Computed values

We ran PET-MAD-S 1.6 (machine-learned potential) on tetragonal γ-AlLiO2 and found that its κ_l,avg (300 K) is 17.99 W/(m K), its lattice thermal conductivity perpendicular to the c axis at 300 K is 16.41 W/(m K), its lattice thermal conductivity parallel to c (300 K) is 21.16 W/(m K) and its average lattice thermal conductivity of the isotopically pure crystal at 300 K is 18.15 W/(m K). Measurements on it find a thermal conductivity of 13.5 W/(m K) (300 K, experimental value quoted from Ortiz et al.).

When tetragonal CdO2Zn (P-4m2) is calculated with r²SCAN (remark: doubtful: two programs disagree under PBEsol), the κ_l,avg (300 K) is 17.88 W/(m K), the lattice thermal conductivity perpendicular to the c axis at 300 K is 20.01 W/(m K), the lattice thermal conductivity parallel to c (300 K) is 13.61 W/(m K) and the average lattice thermal conductivity of the isotopically pure crystal at 300 K is 18.93 W/(m K).

When tetragonal MgO3Zn2 (I4/mmm) (under 4.5 GPa) is calculated with r²SCAN, the κ_l,avg (300 K) is 18.66 W/(m K), the lattice thermal conductivity perpendicular to the c axis at 300 K is 20.40 W/(m K) and the average lattice thermal conductivity of the isotopically pure crystal at 300 K is 19.02 W/(m K).

We ran r²SCAN+D3(BJ) on trigonal S4SnZr (P-3m1) (2:2 superlattice) and found that its κ_l,avg (300 K) is 9.675 W/(m K), its lattice thermal conductivity perpendicular to the c axis at 300 K is 13.85 W/(m K), its lattice thermal conductivity parallel to c (300 K) is 1.321 W/(m K) and its average lattice thermal conductivity of the isotopically pure crystal at 300 K is 9.886 W/(m K).

When anatase TiO2 (I41/amd) is calculated with PET-MAD-S 1.6 (machine-learned potential), the κ_l,avg (300 K) is 8.156 W/(m K), the lattice thermal conductivity perpendicular to the c axis at 300 K is 9.695 W/(m K), the lattice thermal conductivity parallel to c (300 K) is 5.078 W/(m K) and the average lattice thermal conductivity of the isotopically pure crystal at 300 K is 8.177 W/(m K). Experimentally, TiO2 (I41/amd) has a thermal conductivity of 13.9 W/(m K) (film, 345 nm, in the basal plane, 295 K, beam-offset time-domain thermoreflectance) and a thermal conductivity of 4.3 W/(m K) (film, 345 nm, along c, 295 K, time-domain thermoreflectance). Experimentally, TiO2 (anatase, I41/amd) has a thermal conductivity of 5.7 W/(m K) (300 nm polycrystalline sputtered film, through-thickness, electrical conductivity below 3 S/m, pulsed light heating thermoreflectance).

When rhombohedral AsB5P3Sb (R3m) is calculated with GGA-PBEsol (remark: doubtful), the κ_l,avg (300 K) is 155.7 W/(m K), the lattice thermal conductivity parallel to c (300 K) is 49.22 W/(m K) and the average lattice thermal conductivity of the isotopically pure crystal at 300 K is 171.6 W/(m K).

When hexagonal CCaN2 (P63/mmc) is calculated with PET-MAD-S 1.6 (machine-learned potential), the κ_l,avg (300 K) is 14.60 W/(m K), the lattice thermal conductivity perpendicular to the c axis at 300 K is 15.35 W/(m K), the lattice thermal conductivity parallel to c (300 K) is 13.11 W/(m K) and the average lattice thermal conductivity of the isotopically pure crystal at 300 K is 14.82 W/(m K).

We ran r²SCAN on tetragonal IK3O (P4/mmm) and found that its κ_l,avg (300 K) is 0.861 W/(m K) and its average lattice thermal conductivity of the isotopically pure crystal at 300 K is 0.863 W/(m K).

When tetragonal BeTe (P42/mnm) (under 1 GPa) is calculated with PET-OMat-S (machine-learned potential), the κ_l,avg (300 K) is 24.29 W/(m K), the lattice thermal conductivity perpendicular to the c axis at 300 K is 18.95 W/(m K), the lattice thermal conductivity parallel to c (300 K) is 34.98 W/(m K) and the average lattice thermal conductivity of the isotopically pure crystal at 300 K is 28.55 W/(m K).

When orthorhombic GeO8Ti3 (C222) is calculated with PET-MAD-S 1.6 (machine-learned potential), the κ_l,avg (300 K) is 8.365 W/(m K) and the average lattice thermal conductivity of the isotopically pure crystal at 300 K is 8.411 W/(m K).

We ran r²SCAN on zinc-blende CdS (F-43m) and found that its κ_l,avg (300 K) is 15.80 W/(m K) and its average lattice thermal conductivity of the isotopically pure crystal at 300 K is 16.69 W/(m K). Experiment gives CdS (P63mc) a thermal conductivity of 0.2 W/(cm K), or 20 W/(m K) (300 K).

When NaZnAs (P63/mmc) is calculated with GGA-PBEsol (remark: doubtful: two programs disagree under PBEsol), the κ_l,avg (300 K) is 2.191 W/(m K), the lattice thermal conductivity perpendicular to the c axis at 300 K is 2.955 W/(m K), the lattice thermal conductivity parallel to c (300 K) is 0.663 W/(m K) and the average lattice thermal conductivity of the isotopically pure crystal at 300 K is 2.209 W/(m K).

We ran r²SCAN on cubic MgTe (F-43m) and found that its κ_l,avg (300 K) is 18.75 W/(m K) and its average lattice thermal conductivity of the isotopically pure crystal at 300 K is 19.89 W/(m K).

We ran PET-OMat-S+D3(BJ) (machine-learned potential) on tetragonal Ga2MgSb4Si (I-42m) (remark: doubtful) and found that its κ_l,avg (300 K) is 11.37 W/(m K), its lattice thermal conductivity perpendicular to the c axis at 300 K is 11.79 W/(m K), its lattice thermal conductivity parallel to c (300 K) is 10.54 W/(m K) and its average lattice thermal conductivity of the isotopically pure crystal at 300 K is 11.51 W/(m K).

We ran r²SCAN on tetragonal Ga2S3 (I41md) (remark: doubtful: two programs disagree under PBEsol) and found that its κ_l,avg (300 K) is 5.846 W/(m K), its lattice thermal conductivity perpendicular to the c axis at 300 K is 6.110 W/(m K), its lattice thermal conductivity parallel to c (300 K) is 5.319 W/(m K) and its average lattice thermal conductivity of the isotopically pure crystal at 300 K is 5.896 W/(m K).

When CuAu-ordered AlGaN2 (P-4m2) (1 + 1 superlattice) is calculated with PET-OMat-S (machine-learned potential), the κ_l,avg (300 K) is 121.4 W/(m K), the lattice thermal conductivity perpendicular to the c axis at 300 K is 133.9 W/(m K), the lattice thermal conductivity parallel to c (300 K) is 96.57 W/(m K) and the average lattice thermal conductivity of the isotopically pure crystal at 300 K is 129.6 W/(m K).

When tetragonal Al2Se2Te (I41md) (under 8 GPa) is calculated with GGA-PBEsol, the κ_l,avg (300 K) is 2.081 W/(m K), the lattice thermal conductivity perpendicular to the c axis at 300 K is 2.097 W/(m K), the lattice thermal conductivity parallel to c (300 K) is 2.049 W/(m K) and the average lattice thermal conductivity of the isotopically pure crystal at 300 K is 2.112 W/(m K).

We ran PET-OMat-S (machine-learned potential) on MgMoN2 (P63/mmc) (-2% uniaxial strain along [0001]) and found that its κ_l,avg (300 K) is 57.61 W/(m K), its lattice thermal conductivity perpendicular to the c axis at 300 K is 70.49 W/(m K), its lattice thermal conductivity parallel to c (300 K) is 31.87 W/(m K) and its average lattice thermal conductivity of the isotopically pure crystal at 300 K is 71.17 W/(m K).

When hexagonal Mg3O4Zn (P-6m2) is calculated with PET-MAD-S 1.6 (machine-learned potential), the κ_l,avg (300 K) is 31.73 W/(m K), the lattice thermal conductivity perpendicular to the c axis at 300 K is 27.53 W/(m K), the lattice thermal conductivity parallel to c (300 K) is 40.12 W/(m K) and the average lattice thermal conductivity of the isotopically pure crystal at 300 K is 33.27 W/(m K).

When tetragonal B3N2P (I-4m2) ((110)-plane biaxial strain: +1.5%) is calculated with PET-MAD-S 1.6 (machine-learned potential), the κ_l,avg (300 K) is 126.9 W/(m K), the lattice thermal conductivity perpendicular to the c axis at 300 K is 149.6 W/(m K) and the average lattice thermal conductivity of the isotopically pure crystal at 300 K is 137.9 W/(m K).

We ran PET-OMat-S (machine-learned potential) on tetragonal KLiSe (P4/nmm) and found that its κ_l,avg (300 K) is 2.837 W/(m K), its lattice thermal conductivity perpendicular to the c axis at 300 K is 3.377 W/(m K), its lattice thermal conductivity parallel to c (300 K) is 1.757 W/(m K) and its average lattice thermal conductivity of the isotopically pure crystal at 300 K is 2.948 W/(m K).

When orthorhombic Al2O3 (Cmc21) ((001)-plane biaxial strain: +2%) is calculated with PET-OMat-S (machine-learned potential), the κ_l,avg (300 K) is 35.24 W/(m K) and the average lattice thermal conductivity of the isotopically pure crystal at 300 K is 35.31 W/(m K). As measured, unstrained Al2O3 (R-3c) has a thermal conductivity of 30 W/(m K) (300 K).

We ran PET-MAD-S 1.6+D3(BJ) (machine-learned potential) on orthorhombic SSe2Zn3 (Imm2) and found that its κ_l,avg (300 K) is 18.88 W/(m K) and its average lattice thermal conductivity of the isotopically pure crystal at 300 K is 19.86 W/(m K).

When ZnSiN2 (R3m) (at 6 GPa) is calculated with r²SCAN, the κ_l,avg (300 K) is 69.52 W/(m K), the lattice thermal conductivity perpendicular to the c axis at 300 K is 78.07 W/(m K), the lattice thermal conductivity parallel to c (300 K) is 52.41 W/(m K) and the average lattice thermal conductivity of the isotopically pure crystal at 300 K is 82.56 W/(m K).